Calculated properties

Q: What does PET-MAD-S 1.6 (machine-learned potential) give for Ag2 Pd1 Y3 (space group P4/mmm, tetragonal)?
A: The minimum optical phonon frequency ω$_{min}$ at the Γ point (imaginary modes negative) is 55.51 1/cm.

Q: What does DFT (LDA) give for MgZn2S2Se (space group I-4m2)?
A: The C$_{33}$ is 96.38 GPa, the C$_{44}$ is 33.33 GPa, the VRH Poisson's ratio is 0.359, the longitudinal wave speed c$_L$ in a polycrystal is 5.250 km s⁻¹, the shear sound speed (polycrystalline) is 2.460 km s⁻¹ and the θ$_D$ from elastic constants is 300.1 K.

In experiments on unstrained Se2 Ti1 (P-3m1), the volume is 21.60 Å³/atom (diffraction).
Q: What does optB88-vdW give for Se2 Ti1 (space group P6$_3$mc, hexagonal) (biaxial ε$_∥$ = -0.8%, (0001) plane)?
A: The cell volume per atom is 22.6 Å³/atom.

Measurements on CaCN2 (R-3m) find a = 3.68, c = 14.88 Å (F5_1 type) and a density of 2.29 g/cm³ (given as specific gravity).
Q: What does DFT-r2SCAN give for CaCN2 (space group R-3m)?
A: The lattice parameter a is 3.688 angstrom, the lattice parameter c is 14.83 angstrom, the density is 2.284 g/cc, the avg. NN distance r$_{NN}$ is 1.539 angstrom and the mean nearest-neighbour (NN) distance of calcium for a coordination number of 6 is 2.465 angstrom.

Q: What does DFT-PBEsol give for Mg1 O1 Y3 (space group Pm$\bar{3}$m, cubic)?
A: The cell volume per atom is 21.8 Å³/atom.

Task: estimate the PET-MAD-S 1.6 (machine-learned potential) result for Al1 Ga1 Ti1 Zn1 (space group Pmmm, orthorhombic).
Answer: E$_{form}$ -0.42 eV/atom

Task: estimate the SevenNet-l3i5 (machine-learned potential) result for CoPt2Ni (space group P4/mmm).
Answer: cell volume per atom 13.4 Å³/atom

Q: What does DFT-PBEsol give for HfTe (space group P-6m2) (at 8 GPa)?
A: The cell volume per atom is 21.3 Å³/atom.